Q: What does HSE06 hybrid DFT give for Al3PSb2 [P3m1]?
A: The V/N is 26.2 A^3/atom.

Q: What does HSE06+BSE give for LuVO4 [Cmcm] (remark: doubtful)?
A: The binding energy of the lowest Q = 0 exciton is 1.337 eV, the first bright exciton energy EX is 3.755 eV and the index of refraction at 589 nm (excitons included) is 2.074.

Task: estimate the MACE-MPA-0 (machine-learned potential) result for CdHgZn4Se2Te4 [C2].
Answer: bulk modulus 44 GPa

Q: What does DFT (PBEsol) give for NiSn4 [I4/mmm]?
A: The D(E) averaged from about 0.2 eV below to about 0.2 eV above EF is 0.483 states/eV per atom.

Task: estimate the r2SCAN meta-GGA result for Sn2CGe [P3m1].
Answer: lowest zone-center optical phonon frequency (negative if imaginary) 32.44 1/cm

In the lab, SnO2 (P42/mnm) shows a shear modulus of 101.8 GPa (rutile), a Young's modulus of 263 GPa (298 K), a Poisson's ratio of 0.29 (single crystal, Voigt-Reuss-Hill average of ultrasonic elastic constants), a longitudinal speed of sound of 6.91 km/s (rutile, polycrystal) and a transverse speed of sound of 3.81 km/s.
Q: What does r2SCAN meta-GGA give for rutile SnO2 [P42/mnm]?
A: The Voigt–Reuss–Hill shear modulus is 98.44 GPa, the Hill-averaged Young's modulus is 255.0 GPa, the highest Γ-point phonon frequency of the simulation cell is 764.9 1/cm, the Poisson's ratio νH in the Hill approximation is 0.295, the longitudinal wave velocity of the polycrystalline aggregate is 7.024 km/s and the shear sound speed (polycrystalline) is 3.786 km/s.

Task: estimate the DFT-LDA result for SnPb6S3Te4 [Cm].
Answer: formation enthalpy -0.41 eV per atom

Q: What does HSE12 give for BaPtAs [P-6m2]?
A: The calculated bandgap is 0.00 eV.